Computed values

## Ga$_{2}$Au (space group P-3m1)
DFT (PBE) results
density of states within about 0.2 eV of the Fermi level: 0.347 states/eV per atom
shear modulus (Hill average): 22.95 GPa
Young's modulus (Hill average): 61.64 GPa
elastic constant C11: 73.75 GPa
elastic constant C12: 43.69 GPa
elastic constant C13: 70.37 GPa

## Ga4As3P (space group P-43m), on the lattice of In4As3P
PET-OMat-S+D3(BJ) (machine-learned potential) results
lowest optical phonon at the zone centre (negative if imaginary): 80.94 cm⁻¹

## barium zinc oxide (BaZnO$_{2}$) (space group P3$_{1}$21)
DFT (PBEsol) results
lattice constant a: 5.864 Å
lattice constant c: 6.699 Å
density: 5.861 g/cm³
mean distance to the nearest neighbour: 2.100 Å
lab value: a = 5.927, c = 6.707 Å (diffraction)

## GeSSe, two-dimensional (2D) nanosheet, biaxially strained in plane by -2%
DFT (PBEsol) results
remark: doubtful: the k-mesh, or the interpolation on it, may be too coarse
lowest optical phonon at the zone centre (negative if imaginary): 117.0 cm⁻¹

## Co9S8 (space group Fm-3m), +2% biaxial strain in the (001) plane
DFT (PBEsol) results
density of states within about 0.4 eV of the Fermi level: 0.437 states/eV per atom
energy relative to the unstrained cell: 8.667 meV/atom
mean in-plane stress, positive in tension: 5.210 GPa

## dinickel boride (Ni$_{2}$B) (space group I4/mcm), +2% (110) biaxial strain
DFT (PBE) results
strain normal to the (110) plane: -1.466 %

## Zr$_{2}$SrBaO$_{6}$ (space group Amm2), uniaxial strain ∥ [001]: -1.2%
hybrid DFT (HSE06) results
calculated smallest direct gap: 5.137 eV

## TiNbO4 (space group Cmmm)
DFT (PBE) results
density: 4.997 g/cm³
mean distance to the nearest neighbour: 2.003 Å
lattice constant a: 6.683 Å
lattice constant b: 6.825 Å
lattice constant c: 2.984 Å
shortest distance from Nb to another atom: 2.029 Å

## ZrSnSr$_{2}$S$_{2}$O$_{4}$ (space group I4/m)
MACE-MPA-0 (machine-learned potential) results
volume: 17.1 Å³ per atom

## rutile TiO2 (space group P42/mnm), on the lattice of MoO2
hybrid DFT (HSE06) results
calculated band gap: 3.04 eV
lab value: unstrained TiO2 (rutile, P42/mnm): band gap 3.05 eV (crystalline)

## Ga$_{6}$N$_{5}$P (space group P3m1)
DFT (PBEsol) results
volume: 12.6 Å³ per atom

## Sb4S3Se3 (space group P21/m), +0.5% biaxial strain in the (001) plane
r2SCAN+D3(BJ) results
volume: 26.2 Å³ per atom

## NiCo$_{3}$Ge$_{2}$ (space group Pm), under +1.5% shear between [100] and [010]
MACE-MPA-0 (machine-learned potential) results
energy relative to the unstrained cell: 0.668 meV/atom
shear stress: 1.226 GPa

## Ni$_{8}$CoFe$_{3}$ (space group P2/m)
MEAM (force field) results
volume: 11.2 Å³ per atom

## PbO, sheet, +2% uniaxial strain along a shortest lattice vector, other dimensions held
DFT (PBEsol) results
mean distance to the nearest neighbour: 2.322 Å
height between the outermost atoms: 2.365 Å
shortest distance from Pb to its first shell of neighbours: 2.322 Å
longest distance from Pb to its first shell of neighbours: 2.333 Å

## tetragonal dimolybdenum nitride, -1.5% (001) biaxial strain
PET-OMat-S (machine-learned potential) results
energy relative to the unstrained cell: 9.572 meV/atom
mean in-plane stress, positive in tension: -8.922 GPa

## SnCd$_{3}$Se$_{4}$ (space group Cmmm), lattice fixed to that of Cd$_{3}$ZnSe$_{4}$
DFT (PBEsol) results
density of states within about 0.2 eV of the Fermi level: 0.158 states/eV per atom

## Zn$_{2}$MgO$_{3}$ (space group Cm), +1.2% (100) biaxial strain
TPSS results
calculated band gap: 1.59 eV
lab value: Zn2MgO3 (alloy, P63mc): band gap 3.99 eV (film, optical transmission)

## carborundum (SiC) (space group Cm)
DFT (r2SCAN) results
mean distance from the C site to its 4 nearest neighbours: 1.836 Å

## NbKH$_{3}$ (space group Pm-3m), -2% (111) biaxial strain
DFT (PBEsol) results
volume: 11.7 Å³ per atom

## CdI2-type hafnium(IV) selenide, +0.5% (0001) biaxial strain
hybrid DFT (HSE06) results
calculated smallest direct gap: 2.093 eV
lab value: unstrained HfSe2 (1T, P-3m1): smallest direct gap 2.02 eV (reflectivity)

## PdTi$_{2}$ZrSi$_{4}$ (space group Pm), uniaxial strain ∥ [010]: -1.5%
DFT (PBEsol) results
calculated band gap: 0.00 eV

## ZrVP (space group Pnma), -0.5% biaxial strain in the (100) plane
DFT (PBE) results
density of states within about 0.4 eV of the Fermi level: 0.507 states/eV per atom

## Ti3Si3N8 (space group Pm)
DFT (PBEsol) results
density: 3.413 g/cm³
mean distance to the nearest neighbour: 1.786 Å
lattice constant a: 7.606 Å
lattice constant b: 3.044 Å
lattice constant c: 7.842 Å
β of the conventional cell: 114.4 °